[rVV10] HgGeS in P3m1, No. 156, under biaxial strain of +1.2% in the (0001) plane (remark: without LO-TO splitting): highest optical phonon frequency at Γ = 332 cm^-1
[r2SCAN+SOC] Mg2Cd in C2/c, No. 15: mean atomic volume = 21.4 Å^3/atom
[DFT-PBEsol] YRu2GeSi in I4mm, +1% biaxial strain in the (001) plane (remark: doubtful: the average over energy may be far from the value at the Fermi level itself, and can even change the other way): near-Fermi-level density of states (DOS, window half-width ≈ 0.2 eV) = 0.504 states/eV per atom
[r2SCAN+D4] BaLuO6Cl in P312, No. 149: E_form = -1.43 eV atom⁻¹
[DFT-PBEsol] HfZr3Pd6Ag2 in I4mm, No. 107: near-Fermi-level density of states (DOS, window half-width ≈ 0.4 eV) = 0.443 states/eV per atom, frequency of the highest optical mode at Γ in the computed cell = 206.7 cm^-1, ΔE_mix vs. P4mm Hf2Pd3Ag and P4mm Zr2Pd3Ag = -0.745 meV atom⁻¹
[CAM-B3LYP] PdZnF4 in I-4, No. 82 (remark: doubtful: it relaxed to a cell whose proportions differ from the given one's by over 8%): computed direct gap E_g,dir = 7.343 eV
[SevenNet-l3i5 (machine-learned potential)] Mn2GeS4 in I-42m, No. 121, in the Mn2GeSe4 lattice (remark: doubtful: it relaxed to a cell whose proportions differ from the given one's by over 8%; without LO-TO splitting): highest optical phonon frequency at Γ = 337 cm^-1
[PET-OMat-S (machine-learned potential)] Sc4AgAl3 in I4/mmm (remark: doubtful: it relaxed to a cell whose proportions differ from the given one's by over 8%): modulus of rigidity (Hill average) = 35.23 GPa, Young's modulus (Voigt–Reuss–Hill average) = 91.51 GPa, single-crystal elastic constant C11 = 142.2 GPa, single-crystal elastic constant C12 = 11.28 GPa, single-crystal elastic constant C13 = 72.15 GPa, single-crystal elastic constant C33 = 87.54 GPa
[DFT-r2SCAN] ordered Sr0.25Ca0.75O in Pm-3m, No. 221: lowest zone-center optical phonon frequency (negative if imaginary) = 152.6 cm^-1, ⟨ε_∞⟩ = 3.528, long-wavelength index of refraction (isotropic average) = 1.878, n_e − n_o = 0.000
[DFT-HSE06] K2TeI6 in Fm-3m, No. 225: computed energy gap = 1.92 eV [measured: K2TeI6 (P21/c): optical gap 1.38 eV (optical)]
[DFT-HSE06] ScPt2In in P63/mmc, No. 194: near-Fermi-level density of states (DOS, window half-width ≈ 0.2 eV) = 0.496 states/eV per atom
[EAM (force field)] MgPd5 in Cmmm (remark: without LO-TO splitting): highest optical phonon frequency at Γ = 345 cm^-1
[DD-r2SCANH] Ba2LuAgO4 in P4/mmm, No. 123, in the Ba2ScAgO4 lattice: computed energy gap = 3.10 eV
[DFT-r2SCAN] YLuAl2O6 in R-3, No. 148 (remark: without LO-TO splitting): highest optical phonon frequency at Γ = 691 cm^-1
[DFT-PBEsol] GeSi2C2Sn in P3m1, No. 156, shear strain of +3.6% between the [1-100] and [11-20] directions: near-Fermi-level density of states (DOS, window half-width ≈ 0.2 eV) = 0.163 states/eV per atom, direction-averaged ρλ = 29.18 10⁻¹⁶ Ω m², strain energy E_s = 3.076 meV atom⁻¹, shear stress component = 2.188 GPa
[SOGGA] W3Te4 in P63/m, No. 176, +3% uniaxial strain parallel to [1-100]: mean atomic volume = 23.2 Å^3/atom